* Na3NbO8 (I-42m), under biaxial strain of -1% in the (001) plane: DFT (PBE) energy relative to the unstrained structure 1.149 meV/atom, average in-plane stress (σxx + σyy)/2 (tensile > 0) -1.276 GPa
* Li4Fe4As3Bi (P4mm), FM spin arrangement: AM05 atomic volume 15 Å³/atom
* HfZrS2Se2, two-dimensional (2D) nanosheet, biaxial in-plane strain ε = -1%: revPBE VBM depth below vacuum 5.7 eV
* Hg2SeTe (R3m): optB88-vdW atomic volume 33 Å³/atom
* NaLaSn2O6 (I-42m), under biaxial strain of -2% in the (110) plane: DFT (PBEsol) atomic volume 13 Å³/atom
* LaY (P-6m2), under 4 GPa: r2SCAN meta-GGA atomic volume 32 Å³/atom
* Al5GaAs6 (P31m): PBE+D3 (remark: doubtful: it includes the strain energy of another functional's geometry) formation energy per atom -0.5 eV atom⁻¹
* MoWS3Te (P3m1): DFT-LDA (remark: doubtful: it includes the strain energy of another functional's geometry) formation energy per atom -0.8 eV atom⁻¹
* rutile vanadium dioxide: DFT (PBE) length of lattice vector a 4.584 angstrom, unit-cell edge length c 2.838 angstrom, crystallographic density Dx 4.619 g/cm³, ⟨dNN⟩ 1.922 angstrom; vs observed: a = 4.549 Å (tetragonal), density = 4.65 g/cm³ (tetragonal, theoretical density)
* hexagonal tungsten disilicide (P6222): r2SCAN meta-GGA length of lattice vector a 4.581 angstrom, unit-cell edge length c 6.613 angstrom, crystallographic density Dx 9.948 g/cm³, ⟨dNN⟩ 2.564 angstrom, smallest separation between any tungsten atom and another atom 2.577 angstrom; vs observed: a = 4.614, c = 6.414 Å (CrSi2 type, hexagonal, 300 K), density = 10.12 g/cm³ (CrSi2 type (C40), X-ray density)
* Hg5SSe4 (I-4m2): PET-OMAD-S (machine-learned potential) K0 51 GPa
* HfNbCrN3 (P3m1), +2% uniaxial deformation along [0001]: AM05 magnetization M 0.4 μ_B/atom
* fcc iridium: SevenNet-l3i5 (machine-learned potential) atomic volume 15 Å³/atom; vs observed: volume = 14.15 Å³/atom (diffraction)
* Sc2VN3 (P-3m1), +3.6% uniaxial strain along [11-20]: DFT-LDA strain averaged over the two transverse directions -0.752 %
* YSc2InN4 (I4/mmm): r²SCAN+D3(BJ) (remark: without LO-TO splitting) highest-frequency Γ mode without LO–TO splitting 553 cm^-1
* NaZnAs (P4/nmm): DFT (PBEsol) formation energy per atom -0.4 eV atom⁻¹
* Zr5AgSb3 (P63/mcm): DFT (PBE) atomic volume 22 Å³/atom
* cubic silver oxide (Pn-3m): DFT-LDA atomic volume 17 Å³/atom; vs observed: volume = 17.98 Å³/atom (diffraction)
* high quartz (silica), under 10 GPa: DFT-LDA (remark: doubtful) directionally averaged hole effective mass (harmonic mean) 2.154 m_e
* Zn2HfSnN4 (Pc), at 16 GPa: DFT (PBE) electron effective mass m* 0.23 m_e
* Ti2PbC (P63/mmc), -1.5% biaxial strain in the (0001) plane: DFT (PBEsol) electronic DOS in a window of about ±0.2 eV centered on the Fermi energy 0.510 states/eV per atom, energy relative to the unstrained structure 8.009 meV/atom, average in-plane stress (σxx + σyy)/2 (tensile > 0) -5.123 GPa
* SrO (strontium oxide) (P4/nmm): r²SCAN+D3(BJ) atomic volume 16 Å³/atom; vs observed: SrO (Fm-3m): volume = 17.18 Å³/atom (diffraction)
* CdCo2SnO6 (R3), lattice fixed to that of CdTi2SnO6: PBEsol+U max. atomic spin moment ms 2.770 Bohr magnetons
* ZrNi2 (Fd-3m): r2SCAN meta-GGA electronic DOS in a window of about ±0.2 eV centered on the Fermi energy 0.924 states/eV per atom